First-principles data

Q: What does GGA-PBE give for Ge2N2O [#36]?
A: The lattice constant a is 9.459 Å, the lattice constant b is 5.850 Å and the lattice constant c is 5.193 Å.
Measurements on it find a = 9.312, b = 5.755, c = 5.105 Å (diffraction, on the paper's own axes).

Task: estimate the r²SCAN result for Ti2SiGe [#31].
Answer: lattice constant a 3.677 Å, lattice constant b 6.611 Å, lattice constant c 5.054 Å, density 5.311 g/cm³, mean distance to the nearest neighbour 2.518 Å and shortest distance between two atoms 2.473 Å

Task: estimate the GGA-PBEsol result for Li2VAlO4 [#59].
Answer: lattice constant a 4.034 Å, lattice constant b 6.508 Å, lattice constant c 5.900 Å, density 3.341 g/cm³, mean distance to the nearest neighbour 1.866 Å and shortest distance between two atoms 1.790 Å

Task: estimate the GGA-PBE result for Si substituting for Al in ZnAl [R-3m] (1 in 16).
Answer: lattice constant a 2.855 Å, lattice constant c 13.48 Å, mean distance from the doped site to its 12 nearest neighbours 2.817 Å and change in volume per atom -0.248 %

Q: What does GGA-PBEsol give for a substitutional niobium impurity at the lutetium site (NbLu) in Lu2CoAl8 [#65] (1 of 6 replaced)?
A: The lattice constant a is 5.824 Å, the lattice constant b is 5.821 Å, the lattice constant c is 10.83 Å, the mean distance from the doped site to its 12 nearest neighbours is 2.873 Å and the change in volume per atom is -1.938 %.

Task: estimate the r²SCAN result for BaPtSi3 [#107].
Answer: lattice constant a 4.421 Å and lattice constant c 10.09 Å
As measured, BaPtSi3 (I4mm) has a = 4.409 Å (X-ray powder diffraction).

Task: estimate the GGA-PBEsol result for HfSnO4 [#65] (subjected to +3% equibiaxial strain parallel to (001), a {001} plane of the underlying tetragonal lattice).
Answer: lattice constant a 6.977 Å, lattice constant b 7.029 Å and lattice constant c 3.148 Å

Task: estimate the GGA-PBE result for BiRuO3 [#161].
Answer: lattice constant a 5.793 Å, lattice constant c 12.75 Å, density 9.630 g/cm³, mean distance to the nearest neighbour 2.128 Å and mean distance from Bi to its 6 nearest neighbours 2.414 Å

Task: estimate the PBE+D3(BJ) result for a substitutional arsenic impurity at the selenium site (AsSe) (site 5 of 5) in Sn3SSe5 [#156] (1 of 20 replaced).
Answer: lattice constant a 3.799 Å, lattice constant c 18.20 Å, mean distance from the doped site to its 3 nearest neighbours 2.747 Å and change in volume per atom -0.241 %

Q: What does GGA-PBEsol give for Ta substituting for Nb in NbW2Mo [Pmmm] (25% Ta)?
A: The lattice constant a is 3.174 Å, the lattice constant b is 4.471 Å, the lattice constant c is 4.502 Å, the mean distance from the doped site to its 8 nearest neighbours is 2.750 Å and the change in volume per atom is -0.029 %.

Task: estimate the rev-vdW-DF2 result for a substitutional phosphorus impurity at the tellurium site (PTe) (site 1 of 3) in TiMoSeTe3 [#156] (1 of 12 replaced).
Answer: lattice constant a 3.504 Å, lattice constant c 13.74 Å, mean distance from the doped site to its 3 nearest neighbours 2.400 Å and change in volume per atom -1.576 %

Q: What does GGA-PBEsol give for emplectite CuBiS2?
A: The lattice constant a is 6.165 Å, the lattice constant b is 3.879 Å, the lattice constant c is 14.18 Å, the density is 6.595 g/cm³, the mean distance to the nearest neighbour is 2.350 Å and the mean distance from Bi to its 3 nearest neighbours is 2.644 Å.
As measured, CuBiS2 (Pnma) has a = 6.141, b = 3.919, c = 14.524 Å (powder X-ray diffraction with Si standard, on the paper's own axes) and a density of 6.393 g/cm³ (emplectite, single crystal, X-ray density, X-ray diffraction).

Task: estimate the GGA-PBE result for Pt3Fe [P4/mmm].
Answer: lattice constant a 3.923 Å and lattice constant c 3.875 Å

Q: What does PBE+D3(BJ) give for In3Te4 [#166]?
A: The lattice constant a is 4.281 Å, the lattice constant c is 39.76 Å, the density is 6.747 g/cm³, the mean distance to the nearest neighbour is 2.948 Å and the mean spacing of the layers is 13.25 Å.
When In3Te4 (R-3m) is measured, a = 4.27, c = 40.9 Å (hR7).

Q: What does GGA-PBEsol give for a substitutional zinc impurity at the aluminum site (ZnAl) in rock-salt AlAs (Zn doping level: 3.7%)?
A: The lattice constant a is 5.252 Å, the mean distance from the doped site to its 6 nearest neighbours is 2.647 Å and the change in volume per atom is 0.007 %.

Task: estimate the GGA-PBEsol result for Ge substituting for Al (site 2 of 2) in Ru2Ir2CuAl3 [I-4m2] (16.7% Ge).
Answer: lattice constant a 4.202 Å, lattice constant c 11.90 Å, mean distance from the doped site to its 8 nearest neighbours 2.560 Å and change in volume per atom 0.246 %

Q: What does r2SCAN+D3(BJ) give for a substitutional sulfur impurity at the selenium site (SSe) (site 2 of 2) in AlSe [#187] (1 of 16 replaced)?
A: The lattice constant a is 3.730 Å, the lattice constant c is 16.38 Å, the mean distance from the doped site to its 3 nearest neighbours is 2.332 Å and the change in volume per atom is -0.844 %.

Q: What does GGA-PBE give for a substitutional arsenic impurity at the germanium site (AsGe) in Y2Al2GeSi [#12] (As doping level: 16.7%)?
A: The lattice constant a is 15.48 Å, the lattice constant b is 4.045 Å, the lattice constant c is 10.38 Å, the mean distance from the doped site to its 9 nearest neighbours is 2.896 Å and the change in volume per atom is -0.039 %.

Q: What does GGA-PBEsol give for 2H-SiGe?
A: The lattice constant a is 3.912 Å, the lattice constant c is 6.462 Å, the density is 3.904 g/cm³, the mean distance to the nearest neighbour is 2.401 Å and the shortest distance between two atoms other than H is 2.401 Å.

Task: estimate the GGA-PBEsol result for a substitutional lead impurity at the aluminum site (PbAl) in Ga3AlN4 [#6] (1 of 4 replaced).
Answer: lattice constant a 5.218 Å, lattice constant b 3.207 Å, lattice constant c 5.544 Å, mean distance from the doped site to its 4 nearest neighbours 2.259 Å and change in volume per atom 4.123 %

Task: estimate the PBE+D3(BJ) result for Sb4Se3Te3 [#2].
Answer: lattice constant a 4.142 Å, lattice constant b 7.133 Å, lattice constant c 10.17 Å, density 6.279 g/cm³, mean distance to the nearest neighbour 2.881 Å and mean spacing of the layers 9.908 Å

Q: What does GGA-PBEsol give for a substitutional arsenic impurity at the selenium site (AsSe) in BiCuSeO [#129] (1 of 8 replaced)?
A: The lattice constant a is 3.895 Å, the lattice constant c is 8.940 Å, the mean distance from the doped site to its 4 nearest neighbours is 2.430 Å and the change in volume per atom is 0.385 %.

Q: What does GGA-PBE give for Pt2SSe2Te [#8]?
A: The lattice constant a is 12.37 Å, the lattice constant b is 3.820 Å, the lattice constant c is 6.603 Å, the density is 8.840 g/cm³, the mean distance to the nearest neighbour is 2.527 Å and the β of the conventional cell is 121.5 °.

Q: What does r²SCAN give for a substitutional rubidium impurity at the barium site (RbBa) in BaPtP [#198] (1 of 8 replaced)?
A: The lattice constant a is 6.567 Å, the mean distance from the doped site to its 20 nearest neighbours is 3.684 Å and the change in volume per atom is -0.021 %.